First-principles data

Q: What does DFT (r2SCAN) give for ZnMnO2 [P3m1]?
A: The shear modulus is 31 GPa and the Young's modulus is 87 GPa.

Task: estimate the r2SCAN+rVV10 result for CoMnO3(OH) [Pc, #7].
Answer: shear modulus 148 GPa and Young's modulus 362 GPa

Task: estimate the DFT (r2SCAN) result for TcOsSb4 [P2/m, #10].
Answer: shear modulus 81 GPa and Young's modulus 201 GPa

Experiment gives SiO2 (P3121) a shear modulus of 44.3 GPa (295 K, Voigt-Reuss-Hill average of measured elastic constants) and a Young's modulus of 76 GPa (quartz, single crystal, whisker, tensile along whisker axis).
Task: estimate the r2SCAN+rVV10 result for silica [P3121, #152].
Answer: shear modulus 45 GPa and Young's modulus 100 GPa